CaGeP (P2_1/m) was studied in r²SCAN, where its density equals 3.16 g/cm³ and its cohesive energy equals 3.89 eV/atom.

BaFe2Se4 (I422) was studied in r²SCAN, where its largest atomic moment equals 3.37 μB, its magnetisation equals 0.00 T and its lead of parallel spins over the best other order equals -535.3 meV per magnetic atom. As measured, BaFe2Se4 (I4/m) has an ordered moment of 2.09 μB (for Fe, 2 K, neutron powder diffraction).